{"compound": "GaP3Sc2", "space_group": "P-6m2", "method": "LDA", "lattice constant a [Å]": 3.645, "lattice constant c [Å]": 9.114, "density [g/cm³]": 4.000, "mean distance to the nearest neighbour [Å]": 2.584}
{"compound": "Li2Si2O5", "space_group": "Ccc2", "experiment": "a = 5.82, b = 14.625, c = 4.781 Å (powder, transmission XRD in a capillary, on the paper's own axes), density 2.454 g/cm³ (orthorhombic)", "method": "GGA-PBEsol", "lattice constant a [Å]": 5.833, "lattice constant b [Å]": 14.69, "lattice constant c [Å]": 4.793, "density [g/cm³]": 2.427, "mean distance to the nearest neighbour [Å]": 1.687}
{"compound": "FeNiPdPt", "space_group": "Pmmm", "method": "GGA-PBE", "lattice constant a [Å]": 3.673, "lattice constant b [Å]": 3.843, "lattice constant c [Å]": 3.868, "density [g/cm³]": 12.65, "mean distance to the nearest neighbour [Å]": 2.658, "shortest distance from Pd to its first shell of neighbours [Å]": 2.658}
{"compound": "HfO6Pb2Sn", "space_group": "P4/m", "system": "-0.75% (001) biaxial strain", "method": "GGA-PBEsol", "lattice constant a [Å]": 5.674, "lattice constant c [Å]": 4.184, "density [g/cm³]": 9.957, "mean distance to the nearest neighbour [Å]": 2.168, "shortest distance from O to its first shell of neighbours [Å]": 2.035, "longest distance from O to its first shell of neighbours [Å]": 2.092}
{"compound": "AsMn3Ni3P2", "space_group": "P-6", "method": "GGA-PBEsol", "lattice constant a [Å]": 5.882, "lattice constant c [Å]": 3.424, "density [g/cm³]": 7.734, "mean distance to the nearest neighbour [Å]": 2.268}
{"compound": "Ge2Si2Ti3Zr", "space_group": "Pmm2", "method": "GGA-PBEsol", "lattice constant a [Å]": 3.705, "lattice constant b [Å]": 7.505, "lattice constant c [Å]": 4.551, "density [g/cm³]": 5.724, "mean distance to the nearest neighbour [Å]": 2.624}
{"compound": "SiTe3Zn", "system": "two-dimensional crystal", "method": "GGA-PBEsol", "lattice constant a [Å]": 3.834, "mean distance to the nearest neighbour [Å]": 2.688, "height between the outermost atoms [Å]": 6.624}
{"compound": "Hf2S2TeSe", "space_group": "P3m1", "system": "+1.2% biaxial strain in the (0001) plane", "method": "PBE+D3(BJ)", "lattice constant a [Å]": 3.734, "lattice constant c [Å]": 48.47, "density [g/cm³]": 7.123, "mean distance to the nearest neighbour [Å]": 2.621, "shortest distance from Se to its first shell of neighbours [Å]": 2.683, "longest distance from Se to its first shell of neighbours [Å]": 2.686}
{"compound": "RuS4Ta", "space_group": "P21/c", "system": "external pressure of 10 GPa", "method": "r²SCAN", "lattice constant a [Å]": 5.839, "lattice constant b [Å]": 5.681, "lattice constant c [Å]": 5.736, "density [g/cm³]": 7.161, "mean distance to the nearest neighbour [Å]": 2.337, "shortest distance from Ta to its first shell of neighbours [Å]": 2.393}
{"compound": "Hf2TiN3", "space_group": "Immm", "system": "-0.8% biaxial strain in the (001) plane", "method": "GGA-PBE", "lattice constant a [Å]": 3.133, "lattice constant b [Å]": 4.418, "lattice constant c [Å]": 9.509, "density [g/cm³]": 11.28, "mean distance to the nearest neighbour [Å]": 2.208, "shortest distance from Hf to its first shell of neighbours [Å]": 2.208}
{"compound": "N3Nb2Zr", "space_group": "P-3m1", "method": "GGA-PBEsol", "lattice constant a [Å]": 3.140, "lattice constant c [Å]": 7.656, "density [g/cm³]": 8.107, "mean distance to the nearest neighbour [Å]": 2.208}
{"compound": "AgBi2", "space_group": "P6/mmm", "method": "GGA-PBE", "lattice constant a [Å]": 5.559, "lattice constant c [Å]": 3.228, "density [g/cm³]": 10.11, "mean distance to the nearest neighbour [Å]": 3.216}
{"compound": "L10 FeNi", "space_group": "P4/mmm", "experiment": "a = 2.533, c = 3.582 Å (tetrataenite, X-ray diffraction); FeNi (tetrataenite, P4/mmm): density 8.28 g/cm³", "method": "GGA-PBEsol", "lattice constant a [Å]": 2.467, "lattice constant c [Å]": 3.534, "density [g/cm³]": 8.841, "mean distance to the nearest neighbour [Å]": 2.467, "shortest distance from Fe to its first shell of neighbours [Å]": 2.467, "longest distance from Fe to its first shell of neighbours [Å]": 2.483}
{"compound": "ZnS", "space_group": "P3m1", "system": "-1.2% biaxial strain in the (0001) plane", "experiment": "unstrained ZnS (hexagonal, P63mc): density 4.09 g/cm³", "method": "GGA-PBE", "lattice constant a [Å]": 3.804, "lattice constant c [Å]": 50.69, "density [g/cm³]": 4.076, "mean distance to the nearest neighbour [Å]": 2.342, "shortest distance from S to its first shell of neighbours [Å]": 2.342, "longest distance from S to its first shell of neighbours [Å]": 2.358}
{"compound": "CdGeI4", "system": "two-dimensional crystal", "method": "GGA-PBEsol", "lattice constant a [Å]": 4.212, "lattice constant b [Å]": 7.264, "mean distance to the nearest neighbour [Å]": 2.976, "height between the outermost atoms [Å]": 3.466}
{"compound": "HfO5W", "space_group": "Pmn21", "method": "r²SCAN", "lattice constant a [Å]": 3.836, "lattice constant b [Å]": 3.925, "lattice constant c [Å]": 13.21, "density [g/cm³]": 7.388, "mean distance to the nearest neighbour [Å]": 1.889, "shortest distance from W to its first shell of neighbours [Å]": 1.765}